(112̄0)-oriented CCrMoN surface in P3m1, trigonal, slab thickness = 5.6 Å by DFT (PBE) (remark: doubtful) → average nearest-neighbour interatomic distance 1.948 Å, separation of the film's two opposite outermost atomic planes 4.098 Å, shortest interatomic distance d_min 1.855 Å
rock-salt SrSe in Fm-3m, (110) surface, 19.7 Å film by HSE06@PBE → calculated VBM–CBM gap 2.74 eV; vs experiment: bulk SrSe (Fm-3m): band gap 3.81 eV (single crystal, optical spectra)
(112̄0)-oriented ordered SnS₀.₅Se₀.₅ surface in R3̄m, rhombohedral, slab thickness = 8.4 Å by DFT (PBE) → conduction band minimum below the vacuum level 3.68 eV
LaO₁₄ScSi₄Y₂ in C2, monoclinic by DFT (LDA) → crystal density 4.184 g/cm3, average nearest-neighbour interatomic distance 1.732 Å, lattice constant a 10.46 Å, b lattice parameter 8.808 Å, c-axis lattice parameter 6.855 Å, interaxial angle β in the conventional cell 118.7 °
GaN (gallium nitride), slab cut parallel to the (110) plane, approx. thickness 8 Å, B instead of the outermost Ga by DFT (LDA) → average nearest-neighbour interatomic distance 1.699 Å, thickness excluding van der Waals radii 5.583 Å, distance from a substituted site to the nearest host atom in the film 1.473 Å
(010)-oriented GeN₄Si₂ surface in P2₁/m, monoclinic, slab thickness = 5.9 Å by DFT (PBEsol) → ionization potential 6.23 eV
(010)-oriented Si₄TiV surface in P2₁/m, monoclinic, slab thickness = 5.3 Å by DFT (r2SCAN) → D(E) averaged from about 0.2 eV below to about 0.2 eV above E_F 0.544 states/eV per atom
AgF₂Li in P6₃/mmc, hexagonal by PET-MAD-S 1.6 (machine-learned potential) → E_form -2.17 eV per atom